Calculated properties

ordered In₀.₅Al₀.₅P (P4̄m2, no. 115), +1.6% axial strain in the [001] direction by GW (G0W0 from PBE) -> computed band gap Eg 2.19 eV; vs experiment: In0.5Al0.5P (alloy, F-43m): smallest direct gap = 2.69 eV (film, 5 K)
SnHfZn₂O₆ (R3, no. 146), strained +1.5% in shear between [0001] and [112̄0] by DFT (PBE) -> computed band gap Eg 2.50 eV
Mn₃CoLi₂O₈ (R3̄m, no. 166) by hybrid DFT (HSE06) -> computed band gap Eg 0.00 eV
tantalum diarsenide (C2/m, no. 12), -0.8% isotropic strain within the (010) plane by HSEsol -> computed band gap Eg 0.00 eV
Si₆O (P3̄1c, no. 163), fixed Ge₆O cell by WC -> computed band gap Eg 0.00 eV
WSSe, two-dimensional crystal, both in-plane lattice constants changed by -1% by DFT (PBEsol) -> computed band gap Eg 1.76 eV
NbTeSe, two-dimensional crystal by DFT (PBE) -> computed band gap Eg 0.00 eV
HgTi₂N₂ (P4mm, no. 99) by DFT (PBE) -> computed band gap Eg 0.00 eV
barium titanium oxide (Amm2, no. 38) by PBE0 (remark: doubtful: the step to a band edge, which was taken from another method's bands, may not hold here) -> computed band gap Eg 4.29 eV; vs experiment: BaTiO3 (perovskite, P4mm): band gap = 3.3 eV (approximate)
SnO (Pmn21), +2.4% biaxial strain in the (010) plane, other dimensions held by DFT-LDA -> computed band gap Eg 1.23 eV; vs experiment: unstrained SnO (P4/nmm): band gap = 0.7 eV
α-silicon nitride (P31c, no. 159), (0001) plane strained biaxially by -2.25%, remaining dimensions unchanged by GLLB-SC -> computed band gap Eg 8.04 eV; vs experiment: unstrained Si3N4 (P31c): optical gap = 5.6 eV (powder, diffuse reflectance edge)
W3MoS8 (Pmm2), -3.6% biaxial strain in the (010) plane, other dimensions held by GW (G0W0 from PBE) -> computed band gap Eg 1.23 eV; vs experiment: Mo0.25W0.75S2 (alloy, P63/mmc): band gap = 2.27 eV (1 layer, 300 K, scanning tunnelling spectroscopy)